HSE06 run on Ba₃SrMg₂Te₂O₁₂ (R3m, rhombohedral) finished: magnetic moment per atom = 0.00 μB per atom
r2SCAN run on Sr2CuNiN2 (Pmmm), (011) surface, no spin finished: surface formation energy = 1.06 J m⁻²
r2SCAN+rVV10 run on (110)-oriented cubic perovskite CsPbI₃ surface finished: surface formation energy = 0.18 J m⁻²
r2SCAN run on Ba₂CaH₆ (P6̄2m, hexagonal) finished: magnetic moment per atom = 0.00 μB per atom
r2SCAN run on ZrNi2Si2 (I4/mmm), (103) surface finished: non-dissociative H₂ adsorption energy with the r2SCAN functional = -0.43 eV
Our DFT code (r2SCAN) run on Nb-doped WS₂ (10^20.7 cm⁻³) grown at 1100 °C with an anion share of 0.8 finished: log10 of the free hole concentration p in cm⁻³ = 20.70, acceptor transition level relative to the VBM = 0.110 eV, chemical potential excess over saturation = -0.133 eV
rev-vdW-DF2 run on HgIBr (Pmmn, orthorhombic) finished: heat of formation = -0.32 eV/atom
r2SCAN+rVV10 run on NaErMgCl₆ (Fdd2, orthorhombic) (remark: 4f levels left out) finished: calculated minimum direct energy gap = 5.91 eV
r2SCAN+rVV10 run on (011)-oriented Hf₂N₂S surface (Immm, orthorhombic) finished: surface formation energy = 1.22 J m⁻²
PBE run on MnP-type WP finished: magnetic moment per atom = 0.00 μB per atom
r2SCAN run on VWSi4 (F222) finished: heat of formation = -0.31 eV/atom
Our DFT code (PBE) run on hBN containing C_B defects at (0,0) and (1,2) and C_N defects at (1,1) and (1,2) finished: zero-phonon line = 1.810 eV, Huang–Rhys parameter S = 2.09, change in permanent dipole moment Δμ = 16.2 D, energy of the triplet above the ground state = 1.46 eV
the study of a defect (r2SCAN+rVV10, against HSE06's band edges, with one trapped carrier's self-interaction removed) run on BiCl₃ (Fddd, orthorhombic), substitutional Pb impurity at the Bi site (PbBi) finished: defect formation energy at mid-gap under the most favorable growth conditions = 0.55 eV
HSE06 run on Ba₃SbI₃ (R3c, rhombohedral) finished: calculated minimum direct energy gap = 1.85 eV
VASP (PBEsol with hybrid band edges) run on Be-doped GaSb (10^19.8 cm⁻³) grown at 695 °C with an anion share of 0.9 finished: log10 of the free hole concentration p in cm⁻³ = 19.80, acceptor transition level relative to the VBM = 0.0101 eV, chemical potential excess over saturation = -0.142 eV
HSE06 run on Ba₃CaTb₈Pd₄O₂₀ (I4, tetragonal) finished: mass density = 8.24 g cm⁻³
r2SCAN+rVV10 run on VRh₃ (Pm3̄m, cubic) finished: cell volume per atom = 13.3 Å³ per atom; vs observed: volume = 13.66 Å³/atom (diffraction)
r2SCAN run on DyAcSi (Pnma, orthorhombic) finished: heat of formation = -0.58 eV/atom
RPBE run on (001)-oriented AgHg surface (Pmma, orthorhombic) (remark: relaxed again to a volume 9% larger than its try's) finished: DFT-RPBE adsorption energy E_ads of S = 0.14 eV
Our DFT code (PBEsol) run on HfO2: monoclinic HfO2 with 2 F and 1 N added, and 2 O removed, in charge state −1, structure 810caa finished: energy change from the start = 0.41 eV
r2SCAN run on Pd₆Si₂P (P6̄2m, hexagonal) finished: cell volume per atom = 14.1 Å³ per atom
Quantum ESPRESSO (PBE, equivalent core) run on H–Si(NH)–O–Si–OH surface dimer (ε = +2%) finished: nitrogen 1s binding-energy shift ΔEB = -1.14 eV, Si 2p binding energy shift of the right atom = 1.81 eV
VASP (PBEsol) run on GaP–AlP alloy (20% AlP) doped with Be to 10^17.72 cm⁻³, grown at 1000 °C, anion share 0.45 and a hydrogen partial pressure of 10^−1 bar, with a post-growth anneal at 550 °C finished: log10 of the free hole concentration p in cm⁻³ = 17.65, acceptor transition level relative to the VBM = 0.0476 eV, log10 of the compensating charge concentration in cm⁻³ = 13.06, chemical potential excess over saturation = -1.13 eV
r2SCAN run on Pd₂Ga (Pnma, orthorhombic) finished: cell volume per atom = 14.6 Å³ per atom; vs observed: volume = 14.43 Å³/atom (295 K, diffraction)
r2SCAN run on (201)-oriented RaNiSi surface (C2/m, monoclinic), spin-paired calculation finished: surface formation energy = 0.76 J m⁻²
VASP (PBEsol with hybrid band edges) run on Nb-doped WSe₂ (10^20.6 cm⁻³) grown at 1100 °C with an anion share of 0.6 (remark: an upper limit) finished: log10 of the compensating charge concentration in cm⁻³ = 12
r2SCAN+rVV10 run on (100)-oriented LaRhSi surface (P2₁3, cubic) finished: surface formation energy = 1.64 J m⁻²
r2SCAN+rVV10 run on HfTiSe (P4/nmm), (001) surface finished: workfunction = 3.77 eV
RPBE run on MgPtSn (F-43m), (111) surface finished: DFT-RPBE adsorption energy E_ads of H = -0.24 eV, ΔE_ads(CO) at the RPBE level = -0.95 eV, relative adsorption energy Ead(H) − Ead(CO) at the RPBE level = 0.71 eV
VASP (PBE) run on ⅔ H + ⅓ I on Si(111) at −2.5% strain finished: grafting energy (ΔE_graft) = -0.247 eV per site, ionization potential = 4.72 eV, surface electron affinity = 4.44 eV
Our DFT code (r2SCAN) run on Si, doped with 10^19.3 cm⁻³ Ga, grown at 1200 °C finished: log10 of the free hole concentration p in cm⁻³ = 19.30, log10 concentration at the solubility limit (at./cm³) = 20.51, chemical potential excess over saturation = -0.535 eV
Our DFT code (PBEsol) run on AlN: AlN with 1 Ge added, and 1 Al and 2 N removed, in charge state −1, structure fec0ef finished: energy change from the start = -0.79 eV